Calculated properties

We ran DFT-HSE06 on Y substituting for Sc (10-fold site) in Sc2PdZn5 [P21/m] (1 in 8) and found that its density of states within about 0.4 eV of the Fermi energy is 0.363 states/eV per atom. When tetragonal Zr$_{5}$S$_{4}$ [I4/m, no. 87] is calculated with PET-OMat-S (machine-learned potential), the volume is 20.4 Å³ per atom. When monoclinic ordered Mg$_{0.5}$Cd$_{0.5}$TiN$_{2}$ [Pc, no. 7] is calculated with PET-OMat-S+D3(BJ) (machine-learned potential), the bulk modulus B is 145 GPa. When the (001) monoclinic BaSiSe$_{3}$ surface [C2/m, no. 12] (10.7 Å thin film) is calculated with DFT-PBEsol, the electron affinity χ is 2.72 eV. When tetragonal HfTi$_{4}$C$_{2}$N$_{3}$ [I4mm, no. 107] is calculated with DFT-PBEsol, the density of states within about 0.4 eV of the Fermi energy is 0.313 states/eV per atom. We ran r2SCAN+rVV10 on a Mn$_\text{Nb}$ center in L12 NbRu$_{3}$ (1 of 8 replaced) (remark: doubtful) and found that its net μ$_{spin}$ per cell is 1.692 μB. When a neutral Fe-on-Al antisite (site 1 of 2) in FeCo4Al3 [P4/mmm] (32-atom cell) is calculated with DFT-PBEsol, the density of states within about 0.4 eV of the Fermi energy is 0.493 states/eV per atom, the spin polarization P close to the Fermi level is 2.29 %, the net μ$_{spin}$ per cell is 25.61 μB and the maximum spin magnetic moment on a single atom is 2.807 μB. When Cr3CoTe4Br4 [P1] is calculated with HISS (remark: doubtful: it includes the strain energy of another functional's geometry), the excess enthalpy over a mechanical mixture of C2/m CoTeBr and C2/m CrTeBr is -14.01 meV atom⁻¹. We ran DFT-PBEsol on orthorhombic KAg$_{3}$Cl$_{6}$ [Cmmm, no. 65] and found that its volume is 25.0 Å³ per atom. When Te substituting for Bi (site 1 of 2) in NaScBi2O6 [R3] (12.5% Te) is calculated with DFT-HSE06, the calculated width of the largest electronic gap close to E$_{F}$ is 1.433 eV and the calculated E$_{LUMO}$ − E$_{HOMO}$ is 0.000 eV. When a Zn$_\text{Ge}$ center in tetragonal ScFeGe [I4/mmm, no. 139] (1 of 10 replaced) is calculated with DFT-PBEsol, the density of states within about 0.4 eV of the Fermi energy is 0.680 states/eV per atom, the spin polarization P close to the Fermi level is -25.56 %, the net μ$_{spin}$ per cell is 3.579 μB and the maximum spin magnetic moment on a single atom is 0.573 μB. In the lab, MnBi2Te4 (R-3m) shows an ordered moment of 4.04 μB (for Mn, 10 K, neutron powder diffraction). We ran DFT-PBEsol on triclinic MnBi$_{2}$Te$_{4}$ [P-1, no. 2] (remark: not the ground state) and found that its maximum spin magnetic moment on a single atom is 4.247 μB. When a neutral He interstitial in Ag2AlAsS4 [P1] (32-atom cell, from the pure elements) is calculated with DFT-HSE06 (remark: doubtful: it includes the strain energy of another functional's geometry), the E$_{f}$ is 0.64 eV. When tetragonal MgCuIn$_{4}$ [I4/mcm, no. 140] is calculated with DFT-HSE06, the density of states within about 0.4 eV of the Fermi energy is 0.257 states/eV per atom. When the (001) surface of HfPd4Au4 [I4/mmm] (5.8 Å film) is calculated with BEEF-vdW (remark: doubtful: it includes the strain energy of another functional's geometry), the surface formation energy is 1.46 J/m². We ran DFT-r2SCAN on trigonal AgCuAl$_{3}$ [P-3m1, no. 164] and found that its density of states within about 0.4 eV of the Fermi energy is 0.258 states/eV per atom. We ran DFT-HSE06 on the (110) surface of Hf2Pd3Ag [P4mm] (7.3 Å film) and found that its density of states within about 0.2 eV of the Fermi energy is 0.418 states/eV per atom. When the (11-20) hexagonal PdAg surface [P-6m2, no. 187] (7.0 Å thin film) is calculated with BLYP (remark: doubtful: it includes the strain energy of another functional's geometry), the surface formation energy is 0.75 J/m². When the (10-10) trigonal Sr$_{2}$CaO$_{3}$ surface [P-3m1, no. 164] (9.2 Å thin film) is calculated with DFT-r2SCAN, the electron affinity χ is 1.82 eV. When rhombohedral Pt$_{3}$Se$_{4}$ [R-3m, no. 166] is calculated with r2SCAN+rVV10, the density of states within about 0.4 eV of the Fermi energy is 0.318 states/eV per atom. We ran MS-B86bl on a C$_\text{P}$ center in orthorhombic B$_{4}$N$_{3}$P [Amm2, no. 38] (1 of 8 replaced) (remark: doubtful: it includes the strain energy of another functional's geometry) and found that its ΔE$_{sub}$ is -2.75 eV. We ran DFT-r2SCAN on the (11-20) rhombohedral PdZnF$_{6}$ surface [R-3, no. 148] (12.5 Å thin film) and found that its VBM depth below vacuum is 8.96 eV. We ran SG4 on orthorhombic MgY$_{2}$ [Cmcm, no. 63] (remark: doubtful: it includes the strain energy of another functional's geometry) and found that its E$_{f}$ is -0.07 eV/atom. We ran DFT-PBEsol on the (100) orthorhombic SrMgSn surface [Pnma, no. 62] (8.1 Å thin film) and found that its calculated band gap is 0.00 eV.